Simulation summary

crystal  symmetry  system  experiment  theory  remark  calculated band gap [eV]
Ge1 O16 Si6 Sn1  No. 71  -  -  HSE06@PBE  -  5.6
zirconium titanate (ZrTiO4)  No. 11  -  ZrTiO4 (alloy, Pbcn): band gap 3.65 eV (diffuse reflectance at room temperature)  PBEsol  -  2.8
In2O3  C2/c  (001) surface, 5.3 Å film  In2O3 (Ia-3): optical gap 3.75 eV (direct, undoped)  PBEsol  -  1.5
Mg1 S1 Se1 Zn1(11-20) surface  No. 156  t_film = 6.1 Å  -  PBE+U  -  2.8
MgHgSe2  R3m  (11-20) surface, 6.4 Å film  -  HSE06@PBE  -  2.2
N2 O3 Rb2 Se3  No. 6  -  -  mBJ  -  1.9
zinc-blende aluminum phosphide(110) surface  -  t_film = 7.7 Å  bulk AlP (F-43m): band gap 2.45 eV (300 K, indirect absorption edge)  r2SCAN  -  1.8
Mg2SSe  R3m  (11-20) surface, 14.2 Å film  -  LDA  -  2.8
indium monotelluride (InTe)  -  atomically thin sheet  -  HSE06  -  2.0
4H-tin disulfide  -  atomically thin sheet, 1 layer thick  bulk SnS2 (4-layer polytype, P63mc): band gap 2.22 eV (optical absorption)  PBE+D3  -  1.6
Mg5 Pb1(10-10) surface  No. 189  t_film = 4.8 Å  -  PBEsol  -  0.0
Ga2 Ni1 Pt1  No. 123  -  -  LDA  -  0.0
yttrium oxide (Y2O3)  No. 167  (0001) slab, t_film = 7.5 Å  bulk Y2O3 (cubic bixbyite, Ia-3): optical gap 5.71 eV (powder, diffuse reflectance)  PBE  -  2.6
Ge1 Hf1 O8 Ti1 Zr1  No. 82  -  -  PBE0  -  5.7
GeBiSbTeSe3  -  sheet  -  PBEsol  -  0.9
Bi2Se2Te  -  sheet  -  SCAN  -  1.2
O4 Sn1 Ti1(100) surface  No. 65  t_film = 10.0 Å  -  PBE  -  1.0
Hf1 Se4 Sn1  No. 10  atomically thin sheet, 2-layer slab  -  r²SCAN+rVV10  -  0.0
Al1 In1 N5 Sc3  No. 44  -  -  HSE06  -  2.0
cadmium chloride (CdCl2)  No. 115  atomically thin sheet, 5-layer slab  bulk CdCl2 (phase not stated): band gap 6.7 eV (35 K, approximate, onset of interband transition above exciton peak, reflectance)  r²SCAN+rVV10  doubtful: the cell may not be fully relaxed  3.6
Ge1 Mg1 O6 Si1 Zn1  No. 146  -  -  HSE06@PBE  -  5.6
CdPbSSe  R3m  (11-20) surface, 4.1 Å film  -  HSE06@PBE  -  2.6
HZO (HfZrO4)  No. 7  (010) slab, t_film = 15.2 Å  -  PBE  -  3.4
In1 N2 Sc1  No. 59  -  -  HSEsol  -  2.9